Simulation summary

formula; symmetry; theory; remark; formation energy [eV/atom]; lab value
NbMo2Se2Te4; P3m1; r²SCAN; doubtful: it includes the strain energy of another functional's geometry; -0.52; -
FeGa12; Im-3; PBEsol; -; -0.04; -
CeAg3Bi2; P-3m1; rMS-RPBEl; -; -0.24; -
Co2WSi3; P-4m2; HSE06; -; -0.20; -
NaAl2S3I; Cm; LDA; -; -1.20; -
NaAuTe; P6_3/mmc; LDA; -; -0.50; -
ZrN; P-62m; MACE-MPA-0 (machine-learned potential); -; -1.41; ZrN (Fm-3m): formation enthalpy -365.3 kJ/mol (298 K, NIST-JANAF thermochemical tables)
Hf4NiGa; P4/mcc; LDA; doubtful: it includes the strain energy of another functional's geometry; -0.37; -
BaMg2P2; I4/mmm; r²SCAN; -; -1.10; -
CaZn2O3; P3m1; MACE-MPA-0+D3(BJ) (machine-learned potential); -; -1.97; -
V2Mo3; R-3m; HSE06; -; -0.15; -
BaPdAuGa; R3m; TPSS; doubtful: it includes the strain energy of another functional's geometry; -0.59; -
CrGaAl2; I4/mmm; vdW-DF-cx; doubtful: it includes the strain energy of another functional's geometry; -0.12; -
C4H6Cl10Ge4; P-1; vdW-DF-C09; doubtful: it includes the strain energy of another functional's geometry; -0.59; -
MoCo2Al; Fm-3m; SevenNet-l3i5 (machine-learned potential); -; -0.29; -
Zn5S2Se2Te; C2/m; SOGGA; doubtful: it includes the strain energy of another functional's geometry; -0.38; -
ZrTi2Se6; P-31m; MS-PBEl; doubtful: it includes the strain energy of another functional's geometry; -1.19; -
beta-NiC2O4; -; PBEsol; -; -1.06; formation enthalpy -857.1 kJ/mol (National Bureau of Standards tables' recommended value)
C18H12N2Se2; P-1; HSE06+D3(BJ); doubtful: it relaxed to a cell whose proportions differ from the given one's by over 8%; 0.05; -
HfZr7N8O4; Imm2; PBEsol; -; -2.19; -
RbClF6; R-3m; PBEsol; -; -1.30; -
TaV2C2; Immm; r2SCAN+rVV10; doubtful: it includes the strain energy of another functional's geometry; -0.66; -
MgLi2SiS2Se2; C2; PET-MAD-S 1.6 (machine-learned potential); -; -1.24; -
BaNiO3; P63mc; PBEsol; -; -1.78; -